Within r2SCAN+U, Ni₃Pd₂Cl₁₀ (No. 12) is found to have a density of 3.74 g/cm³ and an energy above competing phases of 34 meV/atom.
Within HSE06 hybrid DFT, Ba₂LaNbO₆ (No. 87) is found to have a net moment of 0.00 μB per atom.
Within DFT (PBE), MgMnF6 (Fm-3m) is found to have a largest atomic moment of 2.34 μB, a magnetisation of 0.00 T and a lead of parallel spins over the best other order of -3 meV per magnetic atom.
Within r2SCAN meta-GGA, CaNiSi (No. 129) is found to have an energy of formation of -0.58 eV per atom.
Within HSE06 hybrid DFT, MnCl₂ (No. 58) is found to have a volume of 22.8 Å³ per atom.
Within r2SCAN meta-GGA, Y4Mg2Se3S5 (R3m) is found to have a volume of 25.9 Å³ per atom.
Ba₂InPaO₆ (No. 225) was studied in DD-r2SCANH with spin-orbit coupling, where its excess of the least direct gap over the band gap by DD-r2SCANH equals 0.00 eV.
Within optB86b-vdW, WO₂Br₂ (No. 9) is found to have an exfoliation energy of 15.9 meV/Å².
Within DD-r2SCANH with spin-orbit coupling, LiAsSe2 (R-3) is found to have a computed band gap of 2.54 eV. As measured, LiAsSe2 (Cc) has a band gap of 1.06 eV (powder).
Within r2SCAN+rVV10, WNBr3 (P-1) is found to have a volume of 27.6 Å³ per atom.
Within r2SCAN+rVV10, CaNi2Ge2 (I4/mmm) is found to have a density of 6.22 g/cm³, an energy above competing phases of -43 meV/atom, a cohesive energy of 4.60 eV/atom and a states at Fermi level of 0.58 per eV per atom.
CsCr3O8 (C2/m) was studied in r2SCAN meta-GGA, where its net moment equals 0.00 μB per atom.
Gd₄C₂NF (No. 166) was studied in r2SCAN meta-GGA (remark: the magnetic order is undecided), where its largest atomic moment equals 6.94 μB, its magnetisation equals 2.44 T, its size of the spin polarisation at Fermi level equals 100 % and its lead of parallel spins over the best other order equals 0.0 meV per magnetic atom.
Within r2SCAN+rVV10, Rb2Hg3Se4 (Ibam) is found to have a density of 6.64 g/cm³, an energy above competing phases of -44 meV/atom and a cohesive energy of 2.35 eV/atom.
BiCuSCl₂ (No. 36) was studied in r2SCAN meta-GGA, where its density equals 5.66 g/cm³, its energy above competing phases equals 30 meV/atom and its cohesive energy equals 3.06 eV/atom.
Within r2SCAN meta-GGA, CuZnO2 (P-4m2) is found to have an energy of formation of -1.14 eV per atom.
CCl4 (I-42m) was studied in r2SCAN+rVV10, where its energy of formation equals -0.31 eV per atom.
Within r2SCAN meta-GGA, Co₆NiIr (No. 225) is found to have a density of 10.96 g/cm³, an energy above competing phases of 24 meV/atom, a cohesive energy of 5.00 eV/atom and a states at Fermi level of 0.75 per eV per atom.
Na₂CdO₂ (No. 72) was studied in DFT (PBE), where its density equals 3.88 g/cm³, its energy above competing phases equals 32 meV/atom and its cohesive energy equals 2.98 eV/atom.
YCuAl (No. 189) was studied in r2SCAN meta-GGA, where its shear modulus equals 47 GPa and its Young's modulus equals 120 GPa.
EuWN₂H (No. 123) was studied in r2SCAN meta-GGA, where its density equals 10.39 g/cm³, its energy above competing phases equals -65 meV/atom, its cohesive energy equals 5.24 eV/atom and its states at Fermi level equals 0.51 per eV per atom.
PbB₆O₁₀ (No. 15) was studied in HSE06 hybrid DFT, where its net moment equals 0.00 μB per atom.
Na2Te (Fm-3m) was studied in r2SCAN+rVV10, where its energy of formation equals -1.11 eV per atom. Measurements on it find a formation enthalpy of -353 kJ/mol, or -1.22 eV/atom (cubic, 298 K).
Within HSE06 hybrid DFT, TlCl (No. 225) is found to have a computed least direct gap of 3.16 eV. When TlCl (CsCl structure, Pm-3m) is measured, the smallest direct gap is 3.41 eV (4.2 K, X6+ to X6-).